Task: estimate the r²SCAN result for ordered Sn0.1Ge0.3Si0.6 in R3m, #160 (+2.4% biaxial strain in the (0001) plane).
Answer: average volume per atom 23.1 Å³ per atom

Task: estimate the HSE06 result for K2SeI4 in I4/mmm, #139.
Answer: calculated energy gap 2.45 eV

Q: What does r²SCAN give for L10 PdCu?
A: The average volume per atom is 13.3 Å³ per atom.
Experiment gives PdCu (Pm-3m) a volume of 13.34 Å³/atom (diffraction).

Task: estimate the SevenNet-0 (machine-learned potential) result for Ba2O5I in C2, #5.
Answer: formation energy -1.76 eV atom⁻¹

Task: estimate the LDA result for AuIn3P2Te2 in P-4m2.
Answer: Hill shear modulus 21.38 GPa, isotropic Young's modulus in the Voigt–Reuss–Hill (VRH) scheme 57.54 GPa, elastic stiffness coefficient c11 91.70 GPa, elastic stiffness coefficient c12 40.43 GPa, elastic stiffness coefficient c13 52.83 GPa and elastic stiffness coefficient c33 82.29 GPa

Q: What does HSE06 give for Hf2PbSiO8 in Cmm2, #35 (on the lattice of Hf2SnSiO8)?
A: The calculated E_g (direct) is 3.320 eV.

Task: estimate the HSE06 result for Sm2ZnIn in P4/mmm, #123 (remark: doubtful: the cells may be in different spin or electronic states, so their differences needn't come from the stated change; without LO-TO splitting).
Answer: highest-frequency Γ mode without LO–TO splitting 143 cm⁻¹

Q: What does PBE0 give for Zn2SnO4 in Cmmm, #65?
A: The calculated energy gap is 3.23 eV.

Q: What does HSE12 give for NbCoPtSi2 in I-4m2, #119?
A: The average volume per atom is 13.8 Å³ per atom.

Q: What does PET-MAD-S 1.6 (machine-learned potential) give for Pb2H2O2ClBr in P3m1, #156?
A: The average volume per atom is 19.6 Å³ per atom.

Task: estimate the HSE06 result for LiNb3O8 in C2/c (remark: without LO-TO splitting).
Answer: highest-frequency Γ mode without LO–TO splitting 915 cm⁻¹

Task: estimate the HSE06 result for NiCuTe in F-43m, #216 (-3% biaxial strain in the (001) plane, other dimensions held).
Answer: lowest Γ-point phonon frequency excluding acoustic modes (imaginary reported as negative) 131.9 cm⁻¹

Q: What does TPSSh give for CsAgHfF6 in P312, #149?
A: The calculated E_g (direct) is 4.749 eV.

Task: estimate the OFR2 result for Ta3W2N5 in P-6m2, #187.
Answer: density of states N(E) averaged over approximately E_F ± 0.2 eV 0.360 states/eV per atom

Task: estimate the PBEsol result for ScTaP2 in P4/mmm, #123.
Answer: Debye temperature from elastic constants 440.2 K

Task: estimate the rigid-ion Morse (force field) result for ZrO2 in P42/nmc (+3% shear strain between [100] and [001]) (remark: doubtful).
Answer: elastic strain energy 3.437 meV per atom and σ_shear 3.326 GPa